Crystal; Symmetry; Theory; Computed E_g^dir [eV]; experiment
barium gadolinium indium selenide (Ba2GdInSe5); Cmc2_1; HSE06; 2.01; band gap = 2.24 eV (diffuse reflectance)
CdOsBr6; C2/m; HSE06; 1.74; -